First-principles data

We ran DFT (r2SCAN) on MnFe2PdPt2 in P4mm, No. 99 (using the MnFe2PdNi2 cell parameters) and found that its net spin moment is 1.8 μ_B/atom.
When NpSn3 in P4/mmm, No. 123 (+1.5% equibiaxial strain in (100), other strain components zero) is calculated with PBEsol+SOC, the net spin moment is 0.0 μ_B/atom.
When YNiO2 in P4/mmm, No. 123 (using the LaNiO2 cell parameters) is calculated with mBEEF (remark: doubtful), the net spin moment is 0.2 μ_B/atom.
We ran GAM on GdOCl in P4/nmm (-3% uniaxial strain along [001]) and found that its net spin moment is 2.3 μ_B/atom.
We ran DFT-PBEsol on Ta2MnPd9 in I4/mmm, No. 139 (uniaxial strain ε = +2.4% along [100]) (remark: not the ground state) and found that its net spin moment is 0.4 μ_B/atom.
We ran vdW-DF2 on Cs3CrO8 in I-42m and found that its net spin moment is 0.1 μ_B/atom.
As measured, unstrained Fe (bcc, Im-3m) has a saturation moment per atom of 2.2 μB. When bcc Fe in Im-3m (+2% biaxial strain in the (110) plane) is calculated with PBEsol+SOC, the net spin moment is 2.2 μ_B/atom.
When MnPt3Ni4 in P4/mmm (+0.5% biaxial strain in the (001) plane) is calculated with HSE12s (remark: not the ground state), the net spin moment is 1.2 μ_B/atom.
We ran DFT (LDA) on HfFe4Pt in F-43m, No. 216 (noncollinear tetrahedral spin configuration) and found that its net spin moment is 0.0 μ_B/atom.
We ran DFT-PBEsol on Ti4RhCo3 in P4/mmm, No. 123 and found that its net spin moment is 0.2 μ_B/atom.
When VSn2S4Se2 in C2/m, No. 12 is calculated with vdW-DF, the net spin moment is 0.1 μ_B/atom.
We ran DFT-PBEsol on RbCoGaF6 in P-31m and found that its net spin moment is 0.4 μ_B/atom.
When MnPd3Zn4 in P4/mmm, No. 123 is calculated with DFT-PBEsol, the net spin moment is 0.3 μ_B/atom.
We ran DFT-PBEsol on NbMn8Co3 in P3m1, No. 156 and found that its net spin moment is 0.3 μ_B/atom.
When VCo5Ga6 in Immm, No. 71 is calculated with DFT-PBEsol, the net spin moment is 0.2 μ_B/atom.
We ran DFT-PBEsol on CoNiCu3 in Cm, No. 8 and found that its net spin moment is 0.4 μ_B/atom.
We ran HSE12 on Co2NiAl2 in R3m and found that its net spin moment is 0.8 μ_B/atom.
When K2VCl3F in Immm, No. 71 (spins antiparallel between neighbouring (001) planes) is calculated with optB88-vdW, the net spin moment is 0.0 μ_B/atom.
When NpP in Fm-3m is calculated with DFT-PBEsol, the net spin moment is 1.8 μ_B/atom.
When CaMgCo4 in F-43m, No. 216 (uniaxial strain ε = +0.75% along [001]) is calculated with DFT-PBEsol, the net spin moment is 0.9 μ_B/atom.
When HfV2Se6 in C2/m, No. 12 is calculated with PBEsol+SOC, the net spin moment is 0.2 μ_B/atom.
When Ir5CoAl4 in P4/mmm is calculated with BEEF-vdW, the net spin moment is 0.3 μ_B/atom.
When VPt3Se6Te2 in P3m1, No. 156 is calculated with SOGGA, the net spin moment is 0.1 μ_B/atom.
We ran GAM on TaWFe4 in P-3m1 and found that its net spin moment is 1.6 μ_B/atom.